Formula & Space group & Case & Method & Remark & Result & experiment \\
\hline
Bi3AsO7 & P-1 & +0.5% biaxial strain in the (001) plane & DFT-LDA & - & hole effective mass m$_{h}$* harmonically averaged over directions 1.847 m_0 & - \\
Nb2Mo2S5Se3 & - & sheet, +2% biaxial strain in its plane & GGA-PBE & - & electronic DOS in a window of about ±0.2 eV centered on the Fermi energy 0.523 states/eV per atom; E$_{strained}$ − E$_{unstrained}$ 9.475 meV/atom; average in-plane stress (tensile positive) 2.500 N/m & - \\
FeCo2CSn & P4/mmm & -0.75% biaxial strain in the (001) plane & GGA-PBE & - & spin polarisation near the Fermi level 2.11 %; largest local magnetic moment (spin contribution) 1.448 μB; E$_{strained}$ − E$_{unstrained}$ 1.704 meV/atom; mean biaxial stress (tension positive) -3.254 GPa & - \\
HfZrN2 & P-6m2 & - & r2SCAN meta-GGA & - & electronic DOS in a window of about ±0.4 eV centered on the Fermi energy 0.245 states/eV per atom & - \\
HfO$_{2}$ & P4$_{2}$/nmc, no. 137 & -3.6% biaxial strain in the (100) plane & DFT-LDA & - & calculated lowest direct band-gap energy E$_{dir}$ 4.225 eV & unstrained HfO2 (monoclinic, P21/c): smallest direct gap 5.61 eV (powder, 300 K, diffuse reflectance) \\
BiTeCl & - & sheet, +1.6% uniaxial strain along a shortest lattice vector, other dimensions held & PBE+D3 & doubtful & electron affinity χ 4.26 eV & - \\
MgSiO3 & Cm & - & HSE06@PBE & - & calculated lowest direct band-gap energy E$_{dir}$ 3.440 eV & MgSiO3 (enstatite, Pbca): band gap 8.8 eV (300 K, normal-incidence specular reflectance) \\
Al$_{4}$Ti$_{8}$CN$_{3}$ & P2/m, no. 10 & +3% biaxial strain in the (001) plane & r2SCAN meta-GGA & doubtful: the average over energy may be far from the value at the Fermi level itself, and can even change the other way & electronic DOS in a window of about ±0.4 eV centered on the Fermi energy 0.437 states/eV per atom & - \\
Ir$_{3}$Nb$_{4}$P$_{8}$ & P$\bar{4}$m2, no. 115 & - & GGA-PBE & - & formation energy -0.49 eV per atom & - \\
TiSiO$_{4}$ & P2, no. 3 & -3% uniaxial strain along [001] & GGA-PBEsol & without LO-TO splitting & highest Γ-point phonon frequency 1098 cm-1 & - \\
Fe$_{2}$BiTiO$_{6}$ & R3, no. 146 & +1% biaxial strain in the (0001) plane & GGA-PBEsol & - & net magnetic moment μ 0.01 μ_B/atom & - \\
Pt$_{2}$Pd$_{3}$Ge$_{2}$V$_{3}$ & P3m1, no. 156 & - & r2SCAN meta-GGA & - & crystal density 9.624 g/cc; mean nearest-neighbour distance 2.506 Å; lattice parameter a 4.050 Å; c 12.24 Å; average distance from the V site to its first coordination shell 2.665 Å & - \\
Pb$_{2}$BaSrS$_{6}$ & I$\bar{4}$2m, no. 121 & - & GGA-PBEsol & - & lattice parameter a 6.921 Å; c 11.60 Å; crystal density 4.969 g/cc; mean nearest-neighbour distance 2.601 Å; minimum first-shell distance around Ba 3.168 Å; maximum first-shell bond length around barium 3.461 Å & - \\
RhNi5Cu2Al8 & Cmmm & - & GGA-PBEsol & - & crystal density 6.282 g/cc; mean nearest-neighbour distance 2.497 Å; lattice parameter a 5.804 Å; unit-cell parameter b 8.207 Å; c 8.206 Å; average nearest-neighbor distance at the 14-coordinate Rh site 2.688 Å & - \\
CoFeMn$_{2}$ & P4mm, no. 99 & - & GGA-PBE & - & calculated band-gap energy 0.00 eV & - \\
HgCd2ZnO4 & P3m1 & - & GGA-PBEsol & - & atomic volume 15.2 A^3/atom & - \\
ZnMg$_{3}$F$_{8}$ & Immm, no. 71 & - & GGA-PBEsol & - & crystal density 3.620 g/cc; mean nearest-neighbour distance 1.992 Å; lattice parameter a 6.570 Å; unit-cell parameter b 6.586 Å; c 12.31 Å & - \\
Ag5In3Sb4 & Pmm2 & - & DFT-LDA & - & electronic DOS in a window of about ±0.4 eV centered on the Fermi energy 0.369 states/eV per atom & - \\
KO$_{3}$Cl & Pnma, no. 62 & +4.5% shear strain between [001] and [100] & GGA-PBE & doubtful & m$_{e}$* 4.42 m_0 & - \\
MoWS$_{4}$ & Pmma, no. 51 & - & HSE06@PBE & - & calculated lowest direct band-gap energy E$_{dir}$ 1.996 eV & Mo0.5W0.5S2 (alloy, 2H, P63/mmc): smallest direct gap 1.94 eV (80 K, reflectance spectroscopy) \\
TiBi$_{2}$MgO$_{6}$ & R$\bar{3}$, no. 148 & +1.5% biaxial strain in the (0001) plane, other dimensions held & GGA-PBE & - & calculated lowest direct band-gap energy E$_{dir}$ 2.501 eV & - \\
SrBaF$_{4}$ & P4/nmm, no. 129 & +1% biaxial strain in the (001) plane & DFT-LDA & - & E$_{strained}$ − E$_{unstrained}$ 1.418 meV/atom; mean biaxial stress (tension positive) 1.337 GPa & - \\
FeNi & P4mm, no. 99 & -1.5% biaxial strain in the (001) plane & PET-OMat-S (machine-learned potential) & - & atomic volume 11.0 A^3/atom & unstrained FeNi (P4/mmm): volume 11.49 Å³/atom (diffraction) \\
TiO$_{2}$ & P3$_{2}$21, no. 154 & - & LAK & - & calculated band-gap energy 3.99 eV & TiO2 (phase not stated): band gap 2.9 eV \\
MoWO$_{6}$ & P4cc, no. 103 & -0.75% uniaxial strain along [001] & GGA-PBEsol & - & avg. transverse strain ε$_{T}$ 0.119 % & - \\
GaInSe$_{2}$ & - & atomically thin sheet & rSCAN & doubtful & hole effective mass m$_{h}$* harmonically averaged over directions 2.704 m_0 & - \\
PbGeO2 & Cm & - & DFT-LDA & doubtful & hole effective mass m$_{h}$* harmonically averaged over directions 2.114 m_0 & - \\
PbAg$_{2}$GeSe$_{4}$ & I$\bar{4}$, no. 82 & +2% uniaxial strain along [110] & GGA-PBE & - & atomic volume 29.8 A^3/atom & - \\
CaLiSb & P4/nmm, no. 129 & +3% biaxial strain in the (001) plane, other dimensions held & WC & - & E$_{strained}$ − E$_{unstrained}$ 13.10 meV/atom; mean biaxial stress (tension positive) 2.626 GPa & - \\
Ru6Ge2Si & P-6 & - & PET-OMat-S (machine-learned potential) & without LO-TO splitting & highest Γ-point phonon frequency 402 cm-1 & - \\
CdZnTe2 & P3m1 & -2% uniaxial strain along [11-20] & HSE06@PBE & - & calculated lowest direct band-gap energy E$_{dir}$ 1.290 eV & - \\
Cu$_{2}$NiCo & P4mm, no. 99 & -1.2% biaxial strain in the (001) plane & DFT-LDA & - & net magnetic moment μ 0.45 μ_B/atom & - \\